formula  space group  case  method  remark  calculated E_g [eV]  experiment
hexagonal V9Zr  P-6m2  -  AM05  -  0.00  -
wurtzite zinc monoxide  P63mc  uniaxially strained by +3% along [0001]  DFT (PBEsol)  -  0.62  unstrained ZnO (P63mc): band gap 3.37 eV (powder, 10 K, photoluminescence)
hexagonal WMoS4  P-6m2  at a pressure of 1.5 GPa  rev-vdW-DF2  -  0.67  WMoS4 (alloy, P63/mmc) at ambient pressure: band gap 1.4 eV (photoluminescence at ambient conditions)
cubic perovskite calcium metastannate  -  -  HSE06@PBE  -  3.07  CaSnO3 (Pnma): optical gap 4.44 eV (at an unstated temperature)
trigonal magnesium germanium nitride  P3m1  under biaxial strain of +0.5% in the (0001) plane  DFT (PBE)  doubtful: the gap is so narrow that the bands may be crossed or inverted  0.08  MgGeN2 (Pna21): band gap 4.28 eV (film, optical transmittance)
tetragonal BaPbGe2O6  P4/mmm  -  r2SCAN meta-GGA  doubtful: the gap is so narrow that the bands may be crossed or inverted  0.04  -
ZrTaC2  Pmm2  -  DFT (PBEsol)  -  0.00  -
InBi  F-43m  -2.4% biaxial strain in the (110) plane  r2SCAN meta-GGA  -  0.00  -
trigonal Na3BrI2  P-3m1  under biaxial strain of +2% in the (0001) plane  GW (G0W0 from PBE)  -  5.34  -
cubic Ba2ZrTiO6  Fm-3m  -  DFT (PBEsol)  -  2.30  Ba2ZrTiO6 (alloy, Pm-3m): band gap 3.3 eV (diffuse reflectance)
MgZnO2  P3m1  -  HSE06@PBE  -  3.30  Mg0.5Zn0.5O (alloy): band gap 4.5 eV (film)
trigonal GaInB2N4  P3m1  -  BLYP  -  0.00  -